DFT results

Formula & Space group & System & Method & Result & lab value \\
\hline
Sn$_{2}$NiPd$_{9}$ & P4/mmm, no. 123 & $\mathrm{Al_{Sn}}$ center, 1 out of 4 & PBEsol+DMFT & highest long-lived on-site d-electron moment in the paramagnetic (PM) phase 0.635 μB; largest instantaneous d-shell magnetic moment 1.076 μB & - \\
TaP(100) surface & I4$_{1}$md, no. 109 & 9.9 Å thick layer & HLE17 & theoretical E$_{g}$ 0.00 eV & bulk TaP (I41md): band gap = 0 eV (metallic, no gap) \\
Al$_{2}$InScN$_{4}$(010) surface & C2/m, no. 12 & 6.1 Å thick layer & HISS & theoretical min. direct gap 2.022 eV & - \\
BiAg$_{4}$Sb & F$\bar{4}$3m, no. 216 & - & r2SCAN & unit-cell parameter a 7.989 Å & - \\
Al$_{2}$VCl$_{8}$ & C2/c, no. 15 & neutral antisite vanadium on the Al sublattice, 44 atoms/cell & r2SCAN+D3(BJ) & total spin magnetic moment of the cell 14 μB; largest single-site spin moment (m$_{max}$) 2.607 μB & - \\
AlAu$_{6}$MgBa$_{2}$(11$\bar{2}$0) surface & R$\bar{3}$m, no. 166 & 10.3 Å thick layer & EV93 & mean density of states in a window of roughly ±0.2 eV centred on E$_{F}$ 0.404 states/eV per atom & - \\
delafossite CuScO$_{2}$(11$\bar{2}$0) surface & R$\bar{3}$m, no. 166 & 6.4 Å thick layer & PBEsol & surface energy 1.05 J/m^2 & - \\
Au$_{5}$Ca & P6/mmm, no. 191 & $\mathrm{Ni_{Au}}$ center (8-fold site), 1 out of 30 & HSE06 & mean density of states in a window of roughly ±0.4 eV centred on E$_{F}$ 0.284 states/eV per atom & - \\
Ga$_{3}$AgAs$_{2}$Se$_{2}$ & P$\bar{4}$m2, no. 115 & $\mathrm{Al_{Ga}}$ center (next to 2 As and 2 Se), 1 out of 12 & PBEsol & substitutional energy -0.43 eV & - \\
In7AlP8 & Fmm2 & neutral P-on-In antisite (site 1 of 3), 32-atom cell & PBEsol & theoretical HOMO-LUMO gap 0.000 eV & - \\
ZnMn$_{2}$C & P6$_{3}$/mmc, no. 194 & neutral $\mathrm{Mn_{Zn}}$ center, 32 atoms/cell & r2SCAN+rVV10 & mean density of states in a window of roughly ±0.4 eV centred on E$_{F}$ 0.377 states/eV per atom; DOS spin polarization near E$_{F}$ -35.24 %; total spin magnetic moment of the cell 42.98 μB & - \\
Cr$_{3}$Zr$_{2}$Si & P6$_{3}$/mmc, no. 194 & - & r2SCAN & unit-cell parameter a 4.964 Å; c lattice constant 8.374 Å & - \\
SnAu$_{2}$BaSb(100) surface & I$\bar{4}$m2, no. 119 & 4.7 Å thick layer & r2SCAN & average nearest-neighbor distance 2.860 Å; film thickness measured between the outermost atomic centers 2.659 Å; shortest interatomic distance d$_{min}$ 2.728 Å & - \\
Pt$_{4}$Rh$_{3}$Ru$_{2}$ & C2/m, no. 12 & - & r2SCAN & average volume per atom 14.4 A^3/atom & - \\
NiMoF6 & R-3 & neutral H interstitial, 32-atom cell, from the pure elements & r2SCAN & defect formation energy 0.57 eV & - \\
AgCuAl & P21/m & (100) surface, 8.2 Å film & SOGGA & E$_{vac}$ − E$_{F}$ 4.13 eV & - \\